crystal, symmetry, system, functional, remark, result, experimental value
MgCdZn2O4, "P3m1, #156", -1.5% isotropic strain within the (0001) plane, GGA-PBEsol, -, lattice parameter along the a axis 3.266 angstrom; lattice constant c 10.98 angstrom; density ρ 5.427 g/cc; avg. NN distance rNN 1.984 angstrom; minimum distance from Mg to its nearest neighbors 1.967 angstrom; longest Mg–X distance (X = first-shell neighbor) 1.978 angstrom, -
body-centered cubic Ni, -, -, revPBE, -, atomic volume 11 Å3/atom, Ni (Fm-3m): volume = 10.94 Å³/atom (diffraction)
ZrFe6Si6, "Cmmm, #65", uniaxially strained by +1.5% along [1-100], GGA-PBE, doubtful, lattice parameter along the a axis 4.876 angstrom; lattice parameter b 8.613 angstrom; lattice constant c 7.777 angstrom; density ρ 6.048 g/cc; avg. NN distance rNN 2.424 angstrom; minimum distance from Fe to its nearest neighbors 2.399 angstrom, -
Mn, "Fm-3m, #225", 4 GPa, PET-OMAD-S (machine-learned potential), -, atomic volume 10 Å3/atom, "Mn (I-43m) at ambient pressure: volume = 12.21 Å³/atom (298 K, diffraction)"
ZB GaAs, -, -, GFN1-xTB (tight binding), -, atomic volume 24 Å3/atom, volume = 22.59 Å³/atom (diffraction)
Si5CGe4, I-4m2, +2% biaxial strain in the (001) plane, GGA-PBE, -, lattice parameter along the a axis 3.852 angstrom; lattice constant c 26.52 angstrom; density ρ 3.740 g/cc; avg. NN distance rNN 2.319 angstrom; minimum distance from Ge to its nearest neighbors 2.388 angstrom; longest Ge–X distance (X = first-shell neighbor) 2.396 angstrom, -
NiCuAl2, "P4/mmm, #123", -, GGA-PBEsol, -, lattice parameter along the a axis 2.903 angstrom; lattice constant c 5.823 angstrom; density ρ 5.962 g/cc; avg. NN distance rNN 2.499 angstrom, -
Cu2In2SSe3, "C2, #5", +3% isotropic strain within the (100) plane, PW91, -, computed energy gap 0.0 eV, "CuInSe1.5S0.5 (alloy, I-42d): band gap = 1.1 eV (film, 295 K, optical transmission)"
LiGaAsCl, "I212121, #24", -, GGA-PBE, doubtful, atomic volume 24 Å3/atom, -
KAlSTe, Pmm2, at 4.5 GPa, r2SCAN+rVV10, -, computed energy gap 0.3 eV, -
Ru2IrNi, P2/m, at 5 GPa, DFT-LDA, -, average DOS within approximately ±0.2 eV of the Fermi level 1.163 states/eV per atom; mean magnitude of the group velocity on the Fermi surface 4.044 10⁵ m/s, -
Hf2Rh3Zn3, "P4mm, #99", +1.5% isotropic strain within the (001) plane, PET-OMAD-S (machine-learned potential), -, atomic volume 16 Å3/atom, -